Calculated properties

| compound | space group | case | theory | remark | result | measured |
|---|---|---|---|---|---|---|
| SrAu2SiSe4 | I222, No. 23 | - | HSE06 | - | calculated band gap 1.34 eV | - |
| Pb2WO5 | C2/m, No. 12 | - | HSE06 | - | volume 18.3 Å³/atom | - |
| theta-Al2O3 | - | - | Boltzmann equation in r2SCAN | - | share of the lattice thermal conductivity that is tunnelling between modes at 300 K by the Boltzmann equation in r2SCAN 1.15 %; ratio of the best direction's lattice thermal conductivity to the worst's at 300 K by the Boltzmann equation in r2SCAN 1.78; lattice thermal conductivity in its worst direction at 300 K by the Boltzmann equation in r2SCAN 28.46 W/(m K); mean width of the phonons, as a share of their frequency, at 300 K by the Boltzmann equation in r2SCAN 0.69 %; mean lattice thermal conductivity in r2SCAN at 300 K 38.2 W/(m K) | Al2O3 (sapphire, R-3c): thermal conductivity 0.4 W/(cm K) (300 K) |
| ZrSiO4 | I4_1/amd, No. 141 | - | HSE06, on the structure from r2SCAN, of the electrons alone, at long wavelengths | - | birefringence in HSE06 0.054; refractive index in HSE06 1.920 | size of the birefringence 0.059 (zircon, at 589 nm), refractive index 1.96 (zircon) |
| C40 TiSi2 | - | (10-11) slab | r2SCAN | - | work function 4.64 eV | TiSi2 (Fddd): work function 4 eV |
| MgAu3 | P6_3/mmc, No. 194 | - | r2SCAN | - | shear modulus 31 GPa; Young's modulus 85 GPa | - |
| Cd3MnTe4 | Pmm2 | - | PBEsol+U, on the structure from r2SCAN+rVV10, of the electrons alone, at long wavelengths | - | birefringence 0.012; refractive index 2.867 | - |
| InGa2Sb3 | Cc, No. 9 | - | Boltzmann equation in r2SCAN+rVV10 | - | share of the lattice thermal conductivity that is tunnelling between modes at 300 K by the Boltzmann equation in r2SCAN 0.87 %; ratio of the best direction's lattice thermal conductivity to the worst's at 300 K by the Boltzmann equation in r2SCAN 1.09; lattice thermal conductivity in its worst direction at 300 K by the Boltzmann equation in r2SCAN 12.90 W/(m K); mean width of the phonons, as a share of their frequency, at 300 K by the Boltzmann equation in r2SCAN 0.65 %; mean lattice thermal conductivity in r2SCAN with dispersion forces at 300 K 13.5 W/(m K) | - |
| SrP8 | P-1, No. 2 | - | r2SCAN | - | bulk modulus 40 GPa | - |
| Ag3Au4 | Immm, No. 71 | - | r2SCAN | - | net moment 0.00 μB/atom | - |
| Ba2Ga3Sn | Fmmm | (011) surface | r2SCAN | - | surface energy 0.78 J/m2 | - |
| La2CuIn8 | P4/mmm, No. 123 | - | r2SCAN, with independent particles | - | film's extinction coefficient k at 193 nm 2.02; film's refractive index n at 193 nm 0.69; thickness for an optical density of 3 at 193 nm 57 nm | - |
| Ca2Pd2Ge | Fdd2, No. 43 | (111) slab | r2SCAN | - | surface energy 0.94 J/m2 | - |
| Y2Ir2Sn | P4/mbm, No. 127 | element: Sn | r2SCAN+rVV10, harmonic | - | lowest optical phonon at Γ (negative if imaginary) by r2SCAN 46 cm⁻¹; highest phonon at Γ without the LO shift by r2SCAN 205 cm⁻¹; lowest phonon among the waves that double the cell (negative if imaginary) by r2SCAN -26 cm⁻¹; most imaginary phonon (negative, or 0 if there is none) by r2SCAN -26 cm⁻¹; top of the phonon spectrum by r2SCAN 205 cm⁻¹ | - |
| ordered HgSe0.5S0.5 | P-4m2, No. 115 | - | LDA | - | net moment 0.00 μB/atom | - |
| CuAlTe2 | I-42d | - | HSEsol | - | volume 26.8 Å³/atom | - |
| InSn3Te4 | P4/mmm | (111) surface | r2SCAN+rVV10 | - | work function 4.32 eV | - |
| Sr3HgN | Pm-3m, No. 221 | - | r2SCAN | - | density 5.52 g/cm³; energy above competing phases 30 meV/atom; cohesive energy 2.74 eV/atom; states at Fermi level 0.05 per eV per atom | - |
| HfRh2 | Cmmm, No. 65 | - | r2SCAN | - | volume 15.7 Å³/atom | - |
| K4Nb15O24 | C2/m, No. 12 | - | r2SCAN | - | ratio of the second-greatest to the greatest of the three principal plasma energies 0.97; share of sunlight that a flat surface absorbs 61 %; transmittance of daylight through a film 10 nm thick 44 %; plasmonic quality −ε1/ε2 at 633 nm 0.00; reflectance at 633 nm 38 %; contrast of the reflectance between polarisations at 633 nm 5 points | - |
| Na4Sc3InSi8O24 | P2 | - | r2SCAN | - | bulk modulus 111 GPa | - |
| bridgmanite (MgSiO3) | - | - | r2SCAN | - | volume 8.1 Å³/atom | volume 8.13 Å³/atom (diffraction) |
| NaNdBr4 | P2/c, No. 13 | - | HSE06 | 4f levels left out | calculated least direct gap 4.92 eV | - |
| Ni2In-type Co2Ge | - | - | r2SCAN | - | largest atomic moment 1.57 μB; magnetisation 0.00 T; size of the spin polarisation at Fermi level 0.00 %; lead of parallel spins over the best other order -40 meV per magnetic atom | - |
| BiIn3S4 | Cc, No. 9 | - | HSE06+D3 | - | calculated band gap 1.29 eV | - |
| Hf2NbSi2 | P4/mbm, No. 127 | (310) slab | r2SCAN | - | work function 4.16 eV | - |
| Fe3Pt4Cu | P4/mmm, No. 123 | - | r2SCAN | - | bulk modulus 216 GPa | - |
| spinel CdCr2O4 | - | (100) slab | r2SCAN+U | - | surface energy 1.60 J/m2 | - |
| full-Heusler Ni2HfSn | Fm-3m | - | PBEsol | - | calculated band gap 0.00 eV | band gap 0 eV (Heusler, a metal, no gap) |
| FeSi-type RuSi | P213 | - | r2SCAN | - | lattice thermal conductivity in its best direction at 300 K by the Boltzmann equation in r2SCAN 16.03 W/(m K); share of the lattice thermal conductivity in r2SCAN at 300 K that is left in grains of 50 nm 46 % | - |
| beta-Ge3N4 | P63/m | (10-10) surface | r2SCAN | may be polar | surface energy 1.76 J/m2 | - |
| Mg4RhGa3 | Pmm2, No. 25 | - | r2SCAN | - | shear modulus 31 GPa; Young's modulus 81 GPa | - |